{"compound": "PbSnSeTe", "system": "2D sheet", "method": "LDA", "remark": "doubtful", "VBM depth below vacuum [eV]": 4.17}
{"compound": "CaSr3HF7", "space_group": "Amm2, no. 38", "method": "revPBE+D3(BJ)", "electron effective mass [mₑ]": 1.47}
{"compound": "rutile VO2", "space_group": "P42/mnm", "system": "+1.5% biaxial strain in the (110) plane", "method": "PBEsol", "lattice parameter a [Å]": 4.562, "unit-cell edge length c [Å]": 2.849, "volumetric mass density [g cm⁻³]": 4.648, "average distance from each atom to its closest neighbor [Å]": 1.918, "min. V–1NN distance [Å]": 1.912, "longest V–X distance (X = first-shell neighbor) [Å]": 1.958, "measured": "unstrained VO2 (C4 (rutile type), P42/mnm): density 4.65 g/cm³; unstrained VO2 (rutile, P42/mnm): a = 4.556, c = 2.86 Å (high-temperature form)"}
{"compound": "lanthanum lutetium oxide", "space_group": "P3m1, no. 156", "method": "GW (G₀W₀@PBE)", "remark": "doubtful", "calculated E_gap [eV]": 5.33, "measured": "LaLuO3 (perovskite, Pnma): optical gap 5.6 eV"}
{"compound": "Ni3Zn3GaPb", "space_group": "Amm2", "method": "r2SCAN", "calculated E_gap [eV]": 0.00}
{"compound": "B3 zinc monoxide", "method": "PBEsol+D3(BJ)", "calculated minimum direct band gap [eV]": 0.853, "measured": "band gap 3.27 eV (zinc blende)"}
{"compound": "WSTe", "space_group": "R3m", "method": "GW (G₀W₀@PBE)", "calculated E_gap [eV]": 0.78}
{"compound": "Al2BiLaO6", "space_group": "P4_2/mcm, no. 132", "method": "PBE+D3(BJ)", "remark": "doubtful: it includes the strain energy of another functional's geometry", "enthalpy of formation [eV atom⁻¹]": -2.69}
{"compound": "ordered W0.25Mo0.75N", "space_group": "C2/m, no. 12", "system": "(001) in-plane biaxial strain of -0.75%", "method": "PBE", "lattice parameter a [Å]": 12.35, "unit-cell edge length b [Å]": 2.836, "unit-cell edge length c [Å]": 4.967, "volumetric mass density [g cm⁻³]": 10.95, "average distance from each atom to its closest neighbor [Å]": 2.163, "min. Mo–1NN distance [Å]": 2.168}
{"compound": "ZnN4H8Br2", "space_group": "C2/m", "method": "HSE06@PBE", "calculated minimum direct band gap [eV]": 5.835}
{"compound": "W2TaSi6", "space_group": "C222, no. 21", "method": "PBE", "volumetric mass density [g cm⁻³]": 9.464, "average distance from each atom to its closest neighbor [Å]": 2.563, "lattice parameter a [Å]": 4.715, "unit-cell edge length b [Å]": 8.108, "unit-cell edge length c [Å]": 6.583, "W-site bond length averaged over the 10 nearest neighbours [Å]": 2.662}
{"compound": "La2RuAlO6", "space_group": "P4/mmm", "method": "PBE", "remark": "doubtful: it includes the strain energy of another functional's geometry", "enthalpy of formation [eV atom⁻¹]": -2.63}
{"compound": "SiZrO4", "space_group": "I-4m2, no. 119", "method": "PBE", "static ε_r": 35.9, "measured": "SiZrO4 (phase not stated): static permittivity 12.6 (at 1 MHz)"}
{"compound": "WMoS4", "space_group": "P-6m2", "method": "rev-vdW-DF2", "volumetric mass density [g cm⁻³]": 6.305, "average distance from each atom to its closest neighbor [Å]": 2.413, "lattice parameter a [Å]": 3.169, "unit-cell edge length c [Å]": 12.36, "Mo-site bond length averaged over the 6 nearest neighbours [Å]": 2.410}
{"compound": "ScBi2FeO6", "space_group": "R3", "method": "MACE-MPA-0 (machine-learned potential)", "bulk modulus B_0 [GPa]": 107}
{"compound": "Ni7PdSi8", "space_group": "Cm, no. 8", "system": "(001) biaxial strain, ε_∥ = -3%, ε_⊥ = 0", "method": "MACE-MPA-0 (machine-learned potential)", "strain energy [meV atom⁻¹]": 29.23, "mean in-plane stress σ_∥ (positive = tensile) [GPa]": -13.72}
{"compound": "Ba2Ge", "space_group": "Pnma", "system": "+2% uniaxial strain along [100], other dimensions held", "method": "PBE", "strain energy [meV atom⁻¹]": 1.532, "uniaxial stress (tension positive) [GPa]": 0.629}
{"compound": "wurtzite GaN", "space_group": "P63mc", "method": "r2SCAN", "average volume per atom [A^3/atom]": 11.4, "measured": "volume 11.52 Å³/atom (diffraction)"}
{"compound": "SnGeSeTe", "space_group": "Pmn2_1, no. 31", "system": "uniaxial [100] strain of +1.5%, laterally clamped", "method": "rev-vdW-DF2", "calculated E_gap [eV]": 0.38}
{"compound": "ordered Ta0.5Nb0.5C", "space_group": "P-6, no. 174", "method": "r2SCAN", "enthalpy of formation [eV atom⁻¹]": -0.21}
{"compound": "La2RuVO6", "space_group": "P4/mmm", "system": "at 7.5 GPa", "method": "r2SCAN", "remark": "doubtful", "net spin moment [Bohr magnetons per atom]": 0.10}
{"compound": "theta-Al2O3", "space_group": "C2/m", "system": "-1.2% uniaxial strain along [001]", "method": "PBEsol", "average volume per atom [A^3/atom]": 9.4, "measured": "unstrained Al2O3 (C2/m): volume 9.37 Å³/atom (diffraction)"}
{"compound": "Pd2BaPAs", "space_group": "P4mm, no. 99", "method": "rVV10", "N(E) within ~0.2 eV of E_F [states/eV per atom]": 0.362}
{"compound": "cadmium dichloride", "system": "2D sheet", "method": "PET-MAD-S 1.6 (machine-learned potential)", "minimum optical phonon frequency ω_min at the Γ point (imaginary modes negative) [1/cm]": 122.3}